Calculated properties

Formula, Symmetry, System, Method, Remark, Calculated band gap [eV], lab value
TiSnSSe3, Cm, "two-dimensional (2D) nanosheet, 3-layer slab", LDA, -, 0.0, -
rock-salt SnSe, Fm-3m, -, revTPSS, -, 0.0, "SnSe (orthorhombic, Pnma): band gap = 0.9 eV"
Sc2PBr3, P4/mmm, -, r2SCAN, -, 0.0, -
Cd4SeSTe2, Pm, -, HSE06, -, 1.0, -
HfGeTe4(110) surface, Cmc2_1, slab thickness = 11.5 Å, PBE, -, 0.5, bulk HfGeTe4 (Cmc21): band gap = 0.6 eV (UV-vis-NIR absorption)
Sc2Ge2S5, P-3m1, "two-dimensional (2D) nanosheet, 1 layer thick", rev-vdW-DF2, -, 1.1, -
PbFCl-type barium hydride chloride(100) surface, -, slab thickness = 10.9 Å, revTPSS, -, 3.7, -
GeSiO4, Cmmm, "(010) surface, 9.2 Å film", HSE06@PBE, -, 3.9, -
Y2Sc2InN5(110) surface, I4mm, slab thickness = 9.4 Å, PBE, -, 0.9, -
graphite (carbon), P6_3/mmc, -, HSE03, -, 0.0, "band gap = 0.0 eV (graphite, 0 K)"
In3PAsSb(010) surface, Imm2, slab thickness = 6.5 Å, PBEsol+D3(BJ), doubtful: the gap is so narrow that the bands may be crossed or inverted, 0.1, -
CoNi, R-3m, -, LDA, -, 0.0, -
InGaAl2P4, P3m1, "(11-20) surface, 9.8 Å film", HSE06@PBE, -, 2.2, -
Pt3Ni3Ge2Si, Pm, -, PBE, -, 0.0, -
LiGdSe2, R-3m, -, PBEsol, -, 1.0, -
MoCo2B4, -, "(001) film, about 12 Å thick, with Ni for the outermost Co", r2SCAN, -, 0.0, -
Fe2CoO3, -, "(001) film, about 13 Å thick, with Sn for the outermost Fe", LDA, -, 0.0, -
titanium(IV) oxide, -, "(001)-oriented film, thickness ≈ 9 Å, Se substituted for the outermost O", PW91, -, 1.7, -
chromic bromide, R-3, "two-dimensional (2D) nanosheet, 2-layer slab", HSE06, "doubtful: the step to a band edge, which was taken from another method's bands, may not hold here", 2.9, "bulk CrBr3 (R-3): optical gap = 1.68 eV (4.2 K, optical absorption)"
cubic barium metatitanate, Pm-3m, -, PBE, -, 1.9, "band gap = 3.41 eV (thermal gap from high-temperature equilibrium conductivity (above 600 C), conductivity minimum vs PO2)"
rutile magnesium difluoride(110) surface, P4_2/mnm, slab thickness = 16.4 Å, PBE, -, 6.0, "bulk MgF2 (P42/mnm): optical gap = 11.8 eV (single crystal, approximate one-photon absorption edge)"
SnCdO2, -, sheet, WC, -, 2.0, -
BaSrGa3Al, P3m1, "(11-20) surface, 6.6 Å film", PBEsol, -, 0.0, -
In6Ga6P9SbAs2, Pm, -, HSEsol, -, 1.1, -